Li2PbF4 (space group I-42m) was studied in DFT (r2SCAN), where its ΔEf equals -2.68 eV per atom.

Within DFT (r2SCAN), Na8Sb2S9 (space group P-3m1) is found to have a theoretical min. direct gap of 1.76 eV.

Within r2SCAN+rVV10, NbTlOI4 (space group C2) (remark: without LO-TO splitting) is found to have a maximum zone-center phonon frequency (no LO-TO splitting) of 673 cm-1.

Within r2SCAN+rVV10, HgBi4Se7 (space group C2/m) is found to have a ρ of 7.72 g/cm3, a decomposition energy (negative if stable) of 17 meV per atom and an energy of cohesion of 2.88 eV per atom.

Within r2SCAN, from the optical spectrum, AlCu2Mg (space group P3m1) is found to have a free-carrier plasma energy of 5.68 eV.

wurtzite InP (space group P63mc) was studied in hybrid DFT (HSE06), where its net magnetic moment μ equals 0.00 μ_B/atom.

Within r2SCAN+rVV10, BiScSb2 (space group R-3m) is found to have a ΔEf of -0.43 eV per atom.

Au3Cd (space group Pm-3m) was studied in DFT (r2SCAN), where its volume per atom equals 18.0 Å^3/atom. As measured, Au3Cd (P4/mmm) has a volume of 17.46 Å³/atom (diffraction).

Within DD-r2SCANH with spin-orbit coupling, MoAg3O3F3 (space group R3) is found to have a DD-r2SCANH minimum direct gap minus fundamental gap of 0.29 eV.

Within DFT (PBEsol), CaCo2Si2 (space group I4/mmm) is found to have a resistivity of a square wire of width 8 nm at 300 K of 21.1 micro-ohm cm.

Within DFT (r2SCAN), NiAs-type ScTe (space group P63/mmc) is found to have a current spin polarisation (positive for majority spin) of 0.0 %, a lowest Drude plasma frequency in any crystal direction of 2.66 eV, a ħω_p (largest principal component) of 3.80 eV, a resistivity scaling figure of merit ρ0 × λ of 20.2 10⁻¹⁶ Ω m², a ρ × λ (best axis) of 13.5 10⁻¹⁶ Ω m² and a ρλ along the worst axis of 26.8 10⁻¹⁶ Ω m².

NbSbO4 (space group C2/c) was studied in DFT (r2SCAN), where its ε∞ equals 6.05, its frequency of the lowest-lying optical mode equals -179 cm-1, its highest optical phonon frequency for q → 0 including the nonanalytic term equals 904 cm-1, its maximum principal refractive index n_max equals 2.64 and its maximum principal value of the niobium Born effective charge tensor equals 10.36 e.

Within DFT (r2SCAN), Ca6Ga7Nb3O24 (space group R-3c) is found to have a theoretical Kane energy EP of the lowest direct interband transition of 0.00 eV.

Mn2Ba2SbAsF2 (space group P4/nmm) was studied in hybrid DFT (HSE06), where its theoretical min. direct gap equals 1.50 eV.

Within DFT (r2SCAN), D019 Ti3In (space group P63/mmc) is found to have a ρ of 5.96 g/cm3, a decomposition energy (negative if stable) of 21 meV per atom and an energy of cohesion of 4.28 eV per atom.

ThLa2S4 (space group I-42d) was studied in DFT (r2SCAN), where its volume per atom equals 23.3 Å^3/atom.